| Compound | Space group | Case | measured | Functional | Remark | Result |
|---|---|---|---|---|---|---|
| Pt3Zn7 | Im-3m | - | - | GGA-PBEsol | - | atomic volume 17 Å3/atom |
| t-HfO2 | - | at 2 GPa | - | GGA-PBE | doubtful | lowest q = 0 optical phonon frequency ν_opt (minus sign if imaginary) 83.43 cm^-1 |
| YMo4N5 | P4/mmm | uniaxial strain ∥ [001]: +3% | - | GGA-PBE | - | D(E) averaged from about 0.2 eV below to about 0.2 eV above EF 0.759 states/eV per atom |
| Ba3HfTi2O9 | Cm | under biaxial strain of -1.5% in the (001) plane | - | GGA-PBEsol | - | unit cell dimension a 9.758 Å; unit-cell parameter b 5.625 Å; unit-cell parameter c 7.063 Å; volumetric mass density 7.112 g/cm3; ⟨dNN⟩ 2.145 Å; smallest first-neighbour distance of barium 2.813 Å |
| Sn2C3Si3 | P3m1 | - | - | MACE-MPA-0 (machine-learned potential) | - | VRH shear modulus G 34.72 GPa; VRH Young's modulus 92.78 GPa; elastic modulus C11 146.9 GPa; elastic modulus C12 66.74 GPa; elastic modulus C13 60.53 GPa; elastic modulus C33 183.0 GPa |
| Tl2Ga2SeTe3 | Fmm2 | - | - | GGA-PBEsol | - | unit cell dimension a 6.660 Å; unit-cell parameter b 11.61 Å; unit-cell parameter c 11.76 Å; volumetric mass density 7.380 g/cm3; ⟨dNN⟩ 2.749 Å; smallest first-neighbour distance of thallium 3.330 Å |
| BaSrTi2O6 | Fm-3m | - | - | GGA-PBEsol | - | enthalpy of formation -3.2 eV per atom |
| TiSiC2 | R3m | - | - | AM05 | - | mh* (harmonic average over directions) 1.394 m_0 |
| PbCdTe2 | P-6m2 | at 3 GPa | - | DFT-LDA | - | D(E) averaged from about 0.2 eV below to about 0.2 eV above EF 0.438 states/eV per atom |
| MgBr2 | R-3m | in the unit cell of MgCl2 | - | DFT-LDA | - | elastic modulus C33 121.3 GPa; elastic modulus C44 33.98 GPa; Voigt-Reuss-Hill Poisson ratio ν_VRH 0.309 |
| LiVF3 | R-3 | - | - | GGA-PBEsol | - | unit cell dimension a 4.828 Å; unit-cell parameter c 15.07 Å; volumetric mass density 3.762 g/cm3; ⟨dNN⟩ 1.933 Å |
| TiO2 | P3121 | - | TiO2 (anatase, I41/amd): smallest direct gap = 3.5 eV | mBJ | - | calculated minimum direct energy gap 4.239 eV |
| Ti2GeO6 | C222 | - | - | rigid-ion Morse (force field) | - | atomic volume 18 Å3/atom |
| B2 MgTl | Pm-3m | +1.5% biaxial strain in the (001) plane | - | AM05 | - | D(E) averaged from about 0.2 eV below to about 0.2 eV above EF 0.392 states/eV per atom; mean magnitude of the group velocity on the Fermi surface 12.52 10⁵ m/s; average in-plane normal stress (+ tensile, − compressive) 0.801 GPa |
| MgZn3O4 | Pm | - | - | GGA-PBE | - | mh* (harmonic average over directions) 0.619 m_0 |
| Ge3N4 | I-43d | - | Ge3N4 (phase not stated): formation enthalpy = -67 kJ/mol (298 K) | RPBE | doubtful: it includes the strain energy of another functional's geometry | enthalpy of formation 0.2 eV per atom |
| MnFePd3Ni3 | P-4m2 | under biaxial strain of -1% in the (001) plane | - | GGA-PBEsol | - | calculated E_gap 0.0 eV |
| PbSi5C6 | P3m1 | under biaxial strain of +0.8% in the (10-10) plane | - | PBE0@PBE | - | calculated minimum direct energy gap 2.454 eV |
| ScZnGe | P-62m | - | - | PET-OMat-S (machine-learned potential) | without LO-TO splitting | top zone-centre optical mode 228 cm^-1 |
| Ga3AlN4 | P-43m | uniaxial strain ∥ [111]: -0.5% | - | GGA-PBE | - | atomic volume 11 Å3/atom |
| MnTe | P63/mmc | at 1 GPa | - | GGA-PBE | doubtful | D(E) averaged from about 0.2 eV below to about 0.2 eV above EF 0.368 states/eV per atom |
| La2CdVO6 | P21/c | - | - | PBE+U | - | calculated Eg sampled on the k-grid (possibly larger than the full-zone gap, set to 0 when less than 0.1 eV) 1.68 eV |
| AuNi2Sn | P-6m2 | - | - | SevenNet-l3i5 (machine-learned potential) | - | enthalpy of formation 0.0 eV per atom |
| ScN | P63/mmc | +2.25% shear strain between [0001] and [1-100] | - | PET-MAD-S 1.6 (machine-learned potential) | - | E(ε) − E(0) 3.054 meV atom⁻¹; shear stress 3.191 GPa |
| anatase IrO2 | I41/amd | - | IrO2 (P42/mnm): volume = 10.68 Å³/atom (diffraction) | PET-MAD-S 1.6 (machine-learned potential) | - | atomic volume 12 Å3/atom |
| LiSbWO6 | Imma | - | - | r²SCAN | - | unit cell dimension a 7.136 Å; unit-cell parameter b 7.303 Å; unit-cell parameter c 10.22 Å; volumetric mass density 5.095 g/cm3; ⟨dNN⟩ 1.982 Å |
| SiGe | R-3m | - | - | GGA-PBE | - | volumetric mass density 3.785 g/cm3; ⟨dNN⟩ 2.420 Å; unit cell dimension a 3.966 Å; unit-cell parameter c 19.46 Å; ⟨dNN⟩ (Ge site, 4-fold coordination) 2.447 Å |
| HfSiC2 | P63mc | -2.25% biaxial strain in the (0001) plane | - | GGA-PBEsol | - | E(ε) − E(0) 12.20 meV atom⁻¹; average in-plane normal stress (+ tensile, − compressive) -6.843 GPa |
| SiSn | Cm | - | - | MS2 | doubtful: it includes the strain energy of another functional's geometry | enthalpy of formation 0.4 eV per atom |
| TiSeTe | R3m | - | - | r²SCAN | doubtful: it includes the strain energy of another functional's geometry | enthalpy of formation -0.9 eV per atom |
| Al2Cu | P-3m1 | -1.2% biaxial strain in the (0001) plane | - | GGA-PBE | - | perpendicular strain ε⊥ along the (0001) normal 0.604 % |
| Mn6SnO8 | Immm | - | - | PBE+U | - | enthalpy of formation -1.7 eV per atom |